Formula	Space group	System	Method	Remark	Result	experimental value
SnSSe	#164	Ta-for-Sn substitution, 25% Ta	vdW-DF-cx	-	computed occupied-unoccupied gap 0.000 eV	-
titanium (Ti)	#191	(0001) face, 6.5 Å film	MEAM (force field)	-	surface energy 1.9 J m⁻²	Ti (phase not stated): mean surface energy 1.69 J/m² (solid-vapor, at the melting point)
CdSnTe3 (cadmium tin telluride)	#160	(11-20) face, 6.5 Å film	LDA	-	ionization energy 5.2 eV	-
GST124 (GeSb2Te4)	#160	2D form, 2 layers	rev-vdW-DF2	doubtful	E_vac − EF 4.4 eV	-
(11-20) WC-type molybdenum phosphide surface	-	4.8 Å film	GGA-PBEsol	-	E_vac − EF 4.8 eV	-
lithium gallium selenide (LiGaSe2)	#160	neutral vacancy on the Se sublattice (next to 1 Ga and 3 Li), 28-atom cell, from the pure elements	r2SCAN+D3(BJ)	doubtful: it includes the strain energy of another functional's geometry	energy of formation 1.5 eV	-
gold (Au)	#225	(311) face, 13.8 Å film	revPBE	-	computed band gap Eg 0.0 eV	bulk Au (Fm-3m): band gap 0 eV (a metal, no gap)
SnSi2Ge3	P3m1	In substituting for Si (site 2 of 2), 1 in 8	GGA-PBEsol	-	cell length a 4.075 Å; cell parameter along the c axis 10.06 Å; average of the 4 shortest interatomic distances from the doping site 2.571 Å; relative change in volume per atom 1.964 %	-
(0001) CrSi2-type tantalum digermanide surface	-	6.7 Å film	MACE-MPA-0 (machine-learned potential)	-	surface energy 1.5 J m⁻²	-
vanadium disulfide (VS2)	#164	2D form, 2 layers	LDA	-	E_vac − EF 5.8 eV	-
TaNbN2 (tantalum niobium nitride)	#187	C-for-N substitution, 1 in 24	GGA-PBEsol	-	DOS within ~0.4 eV of EF 0.215 states/eV per atom	-
Ti-Pt compound TiPt8	#139	(001) face, 3.9 Å film	GGA-PBE	-	E_vac − EF 5.5 eV	-
cadmium oxide (CdO)	#225	(110) face, 5.0 Å film	PET-OMAD-S (machine-learned potential)	-	surface energy 1.4 J m⁻²	CdO (Fm-3m): mean surface energy 0.5 J/m² (rough surface enthalpy from heat of dissolution of powder, heat of solution calorimetry)
WMoSTe3	C2/m	sheet, 2 layers	rVV10	-	computed band gap Eg 1.0 eV	-
GeSi5N8	#6	C-for-N substitution (site 6 of 8), 1 in 24	GGA-PBEsol	-	cell spin magnetic moment 1 μ_B; largest local magnetic moment (spin contribution) 0.363 μ_B	-
Mn2IrGe	F-43m	-	r²SCAN	-	DOS within ~0.2 eV of EF 1.061 states/eV per atom; average Fermi velocity 2.677 10⁵ m/s; spin polarisation near the Fermi level -56.16 %; largest local magnetic moment (spin contribution) 3.317 μ_B	-
(111) fluorite-type cobalt disilicide surface	-	18.6 Å film	GGA-PBE	-	DOS(EF) 0.504 states/eV per atom	-
InGa4As5 (indium gallium arsenide)	#44	(100) face, 4.1 Å film	HSEsol	-	ionization energy 5.7 eV	-
YInAlN3 (yttrium indium aluminum nitride)	#156	Zn-for-Al substitution, 1 in 9	GGA-PBE	-	substitution energy 3.2 eV	-
Y2Te2S	-	neutral S-on-Te antisite in a sheet, 35-atom cell	LDA	-	ionization energy 6.0 eV	-
(100) InAl2SbAs2 surface	#44	6.3 Å film	LDA	-	ionization energy 5.0 eV	-
zinc-blende InSb	F-43m	-	GGA-PBE	-	atomic volume 37 Å³/atom	volume 33.85 Å³/atom (diffraction)
aluminum chloride (AlCl3)	#12	2D form, 1 layer	r2SCAN+D3(BJ)	-	CBM effective mass 1.33 m0	-
Al6P5As	#146	-	PBE+D3(BJ)	doubtful: it includes the strain energy of another functional's geometry	formation enthalpy -0.6 eV/atom	-
(11-20) Cd2SeTe surface	#156	4.5 Å film	HSEsol	-	computed band gap Eg 2.9 eV	-
K3NbO8	I-42m	neutral K vacancy (12-fold site), 24-atom cell	GGA-PBEsol	-	cell spin magnetic moment 1 μ_B; largest local magnetic moment (spin contribution) 0.079 μ_B	-
HfPtSe2Te2	-	Zr-for-Hf substitution in a sheet, 1 in 6	GGA-PBEsol	-	cell length a 3.782 Å; b lattice parameter 6.231 Å; z_max − z_min of the atomic positions 3.664 Å; average of the 8 shortest interatomic distances from the doping site 2.885 Å; relative change in area per atom 0.043 %	-
Co-Fe compound CoFe	-	slab model of the (010) surface, about 12 Å thick ({110} on the underlying cubic axes), with Mn for the outermost Fe	GGA-PBE	-	net magnetic moment μ 2.2 μB per atom	-
Rb-Li-La compound RbLi4La	#191	(11-20) face, 7.8 Å film	PW91	-	E_vac − EF 2.7 eV	-
(11-20) GaAlNP surface	#156	3.5 Å film	HSEsol	-	electron affinity (EA) 3.0 eV	-
CuTlSe2	I-42d	(110) surface, 8.3 Å film	HSEsol	-	computed lowest direct band-gap energy E_dir 0.737 eV	-
(010) Pt2GeSi surface	#11	7.3 Å film	PET-OMat-S (machine-learned potential)	-	surface energy 1.2 J m⁻²	-